At the r²SCAN level, SiGeO4 (Pnc2) shows a static k value of 12.2.
According to GGA-PBEsol, trigonal Cu3CsSSe (P3m1) has a static k value of 7.5.
According to GGA-PBEsol, orthorhombic CdCs2Te2 (Ibam) has a static k value of 8.8.
According to GGA-PBEsol, cubic RhRb3H6 (Fm-3m) (-0.8% [110] uniaxial strain) has a static k value of 8.2.
When unstrained TiZnO3 (R-3) is measured, the static permittivity is 21 (ceramic, at microwave frequency). According to r2SCAN+D3(BJ)-ATM, ilmenite-type TiZnO3 (R-3) (uniaxial [0001] strain of +2.25%, laterally clamped) has a static k value of 25.5.
According to r²SCAN, CaGe4O9 (C2) (-0.5% biaxial strain in the (010) plane) has a static k value of 11.5.
At the r²SCAN level, Al2B3N5 (I-4m2) (at 2 GPa) shows a static k value of 9.1.
According to GGA-PBEsol, tetragonal HgZnBe2S4 (P-42m) ((001) plane strained biaxially by -0.5%) has a static k value of 10.3.
At the r²SCAN level, monoclinic InTlRb2O4 (P2/m) ((010) plane strained biaxially by -2%) shows a static k value of 11.5.
According to GGA-PBEsol, orthorhombic PbLi2S3 (Imm2) (cell parameters taken from Li2SnS3) (remark: doubtful) has a static k value of 10.1.
Experiment gives unstrained BeO (P63mc) a static permittivity of 7.16 (a mean over directions, by the two-terminal method). At the PBEsol+D3(BJ) level, wurtzite BeO (P63mc) (shear strain of +6.75% between the [1-100] and [11-20] directions) shows a static k value of 7.0.
According to GGA-PBEsol, monoclinic InLuO3 (P21/m) has a static k value of 9.7.
At the r²SCAN level, rhombohedral CdSiS3 (R-3) shows a static k value of 18.5.
According to GGA-PBEsol, tetragonal BiAgF4 (P4/mmm) has a static k value of 26.3.
At the r²SCAN level, YLu3O8 (Cm) shows a static k value of 10.8.
Experimentally, La2O3 (P-3m1) has a static permittivity of 30 (approximate). At the GGA-PBEsol level, La2O3 (Pbcn) shows a static k value of 25.6.
At the GGA-PBEsol level, monoclinic SnCd2O4 (C2/m) (remark: doubtful) shows a static k value of 14.9.
At the GGA-PBEsol level, monoclinic Tl2Al3P3S3 (Pm) (remark: doubtful) shows a static k value of 13.5.
At the r²SCAN level, rhombohedral InAl3Mg2Se8 (R-3m) shows a static k value of 11.7.
At the r²SCAN level, monoclinic Cs4TeSeS4 (Cm) shows a static k value of 7.8.
At the r²SCAN level, monoclinic Zn4S2SeTe (Pm) shows a static k value of 9.4.
According to GGA-PBEsol, trigonal PtSrTeO6 (P312) has a static k value of 9.3.
At the r²SCAN level, PdTl2F6 (Fm-3m) (-2.25% uniaxial strain along [110], other dimensions held) shows a static k value of 11.3.
According to r²SCAN, Rb2TeO2F4 (I4/m) has a static k value of 4.9.
At the r²SCAN level, Be2Zn2STe3 (P-4m2) shows a static k value of 11.0.
At the r²SCAN level, rhombohedral Sn2SeS3 (R-3m) ((0001) plane strained biaxially by -2.4%) (remark: doubtful) shows a static k value of 13.1.
According to r2SCAN+D3(BJ)-ATM, monoclinic Al2TeS (C2/m) has a static k value of 7.9.
At the r²SCAN level, Ba2SnPb3O6 (P1) shows a static k value of 16.0.
According to GGA-PBEsol, triclinic Bi2Cs2O5 (P1) (-0.75% [100] uniaxial strain) has a static k value of 13.2.
At the r²SCAN level, ilmenite-type ZnSiO3 (R-3) shows a static k value of 12.5.
At the GGA-PBEsol level, tetragonal Hf2GeN4 (I-42d) (-1.2% [001] uniaxial strain) shows a static k value of 31.0.
According to GGA-PBEsol, monoclinic CdSrBaB2O6 (Cm) has a static k value of 13.3.